| Formula | Space group | Case | Method | Remark | Result | experimental value |
|---|---|---|---|---|---|---|
| In$_6$N$_2$P$_3$As | Cm | neutral indium-site vacancy (site 2 of 4), 36 atoms per supercell, pure elements as reference | r2SCAN+D3(BJ)-ATM | - | formation energy 3.0 eV | - |
| KTaN$_2$ | I$\bar{4}$2d | - | PET-MAD-S 1.6 (machine-learned potential) | - | E$_f$ -1.1 eV atom⁻¹ | - |
| Mg3Y3AgZn2 | P-62m | (10-10) surface, 19.4 Å film | DFT (LDA) | - | workfunction 2.6 eV | - |
| InAl$_4$P$_4$As | Imm2 | neutral aluminum-site vacancy (site 2 of 4), 30-atom simulation cell | hybrid DFT (HSE06) | doubtful: the moment doesn't fit the electron count, so bands are partly filled on this k-mesh | calculated largest gap near E$_F$ 0.884 eV; calculated energy of the lowest unoccupied state relative to the highest occupied state 0.000 eV; net spin magnetisation per cell 2.5 μ_B; highest spin moment of any atom 0.314 μ_B | - |
| K$_7$TaAs$_4$ | Pmn2$_1$ | neutral potassium-site vacancy (9-fold site), 24 atoms per supercell, pure elements as reference | DFT-PBEsol | - | formation energy 1.0 eV | - |
| tetragonal strontium titanium oxide | - | arsenic on the titanium site, substitution level 1/8 | DFT-PBEsol | - | calculated largest gap near E$_F$ 2.167 eV; calculated energy of the lowest unoccupied state relative to the highest occupied state 0.000 eV | undoped SrTiO3 (perovskite, I4/mcm): band gap 3.22 eV (single crystal, 8 K, photoluminescence) |
| Ti3Mo2C5 | C2/m | - | PET-OMAD-S (machine-learned potential) | - | bulk modulus B 270 GPa | - |
| Bi$_2$Fe$_4$O$_9$ | Pbam | zinc on the bismuth site, substitution level 1/4 | HISS | not the ground state | calculated largest gap near E$_F$ 2.557 eV; calculated energy of the lowest unoccupied state relative to the highest occupied state 0.422 eV; net spin magnetisation per cell 39 μ_B; highest spin moment of any atom 4.247 μ_B | undoped Bi2Fe4O9 (mullite-type, Pbam): optical gap 2.13 eV (powder, direct transition, calcined above 873 K, diffuse reflectance) |